formula  symmetry  case  measured  theory  remark  result
Pt2ZrTiS8  -  ultrathin sheet, on the lattice of Hf2ZrTiS8  -  PBE  -  computed lowest direct bandgap 0.849 eV
Cu2NiSe3  P-6m2  at 3 GPa  -  PBE  -  mean atomic volume 19 A^3/atom
SnTe2  P63mc  -  -  PBEsol+D3(BJ)+SOC  doubtful  electronic DOS in a window of about ±0.2 eV centered on the Fermi energy 0.476 states/eV per atom
Au2BiScO4  P-3m1  +1.5% biaxial strain in the (0001) plane  -  r2SCAN  doubtful  length of lattice vector c 12.32 Å
PbSnSTe  P4/mmm  -  -  PET-OMat-S (machine-learned potential)  without LO-TO splitting  highest phonon wavenumber at q = 0 (without LO–TO splitting) 94 cm^-1
GaCu2InO4  C2/m  -  -  PBEsol  doubtful  reciprocal of the direction-averaged inverse hole effective mass 2.829 mₑ
Ba2SrSn3O9  P4/mmm  -  -  SevenNet-l3i5+D3(BJ) (machine-learned potential)  -  mean atomic volume 14 A^3/atom
BiSb  R3m  +3% biaxial strain in the (11-20) plane  -  PBEsol  -  out-of-plane strain normal to (11-20) -1.829 %
BaPbZr2O6  Pmm2  -  -  AM05  -  computed lowest direct bandgap 3.524 eV
CaCdCl4  C2/m  -  -  PBE+D3(BJ)  -  bulk modulus B 20 GPa
LiGaSiO4  C2/m  -  -  PBEsol  -  electron effective mass m* 0.41 mₑ
Ta2O5  Pmmn  -  Ta2O5 (Amm2): band gap 4.0 eV (powder, diffuse reflectance)  r2SCAN  -  computed lowest direct bandgap 3.249 eV
NbSiC2  P3m1  -  -  PET-OMat-S (machine-learned potential)  -  GH 61.94 GPa; Young's modulus (Voigt–Reuss–Hill average) 167.3 GPa; second-order elastic constant C11 316.4 GPa; second-order elastic constant C12 100.9 GPa; second-order elastic constant C13 118.0 GPa; second-order elastic constant C33 380.1 GPa
HfTaSi  Pnma  -  -  PBE  -  E_f -0.7 eV per atom
GaInO3  C2/m  at 2 GPa  GaInO3 (β-Ga2O3 type, C2/m) at ambient pressure: band gap 3.3 eV (approximate)  HSE06@PBE  -  computed lowest direct bandgap 3.099 eV
Ga3PSb2  P3m1  -  -  PBEsol  -  mass per unit volume 5.218 g cm⁻³; mean nearest-neighbour (NN) spacing 2.497 Å; length of lattice vector a 4.169 Å; length of lattice vector c 10.23 Å; average Ga-site bond length (4 nearest neighbors) 2.557 Å
NiSnNb2O8  C2/m  -1% biaxial strain in the (001) plane  -  PBE  -  total magnetic moment per atom 0.2 Bohr magnetons per atom
TiNbO4  Cmmm  -0.75% uniaxial strain along [100]  -  PET-MAD-S 1.6 (machine-learned potential)  -  mean atomic volume 11 A^3/atom
Ba2BiTaO6  I4/m  -  -  LDA  -  length of lattice vector a 5.929 Å; length of lattice vector c 8.584 Å; mass per unit volume 8.372 g cm⁻³; mean nearest-neighbour (NN) spacing 2.156 Å; d_max from Ba to its first coordination shell 2.969 Å
FePdNiPt  P4/mmm  -2.4% biaxial strain in the (001) plane  -  EAM (force field)  -  ΔE vs. the undeformed cell 7.925 meV atom⁻¹; avg. in-plane stress (+ = tension) -4.293 GPa
RuPtNi6Si8  Pm  -  -  PBEsol  -  E_f -0.6 eV per atom
Ti2GeO6  C222  -  -  HSE06  -  computed Eg 5.4 eV
Mo4Re  C2/m  +0.5% biaxial strain in the (001) plane  -  PBE  -  electronic DOS in a window of about ±0.2 eV centered on the Fermi energy 0.827 states/eV per atom
wurtzite InP  P63mc  -  InP (P63mc): band gap 1.42 eV (nanostructure, 300 K, photoluminescence)  GW (G₀W₀@PBE)  -  computed lowest direct bandgap 1.373 eV
Au3In5Sn3Sb  Amm2  -  -  PBEsol  -  mean atomic volume 26 A^3/atom
1T-PdTe2  -  at 1.5 GPa  PdTe2 (P-3m1) at ambient pressure: plasma energy 4.5 eV (in the basal plane, 10 K, infrared reflectivity); PdTe2 (P-3m1): plasma energy 4.5 eV (roughly, in the basal plane, at a low temperature, from the optical conductivity's spectral weight, on a single crystal)  PBE  -  electronic DOS in a window of about ±0.2 eV centered on the Fermi energy 0.493 states/eV per atom; mean Fermi velocity ⟨vF⟩ 6.539 10⁵ m/s; directionally averaged bare plasma frequency 5.614 eV; Drude ħω_p (ab-plane component) 5.781 eV; intraband plasma energy for polarisation parallel to the c axis 5.263 eV; ⟨ρλ⟩ (orientational average) 12.96 10⁻¹⁶ Ω m²
ScNbO4  Cmmm  +2.4% shear strain between [100] and [001]  -  PBE  -  electron effective mass m* 0.84 mₑ
BiSbSe4  Cmcm  -  -  r2SCAN  -  electron effective mass m* 0.97 mₑ
CdGaAlSe4  I-4  on the lattice of ZnGaAlSe4  -  PBEsol  -  computed lowest direct bandgap 1.745 eV
V4GaO8  F-43m  -  -  SCAN  -  computed Eg 0.0 eV
HfO2  I41/amd  on the lattice of TiO2  HfO2 (phase not stated): static permittivity 25 (gate dielectric)  PBEsol  -  static dielectric constant κ 15
CdZnTe2  P3m1  -  -  PET-OMat-S (machine-learned potential)  -  mean atomic volume 33 A^3/atom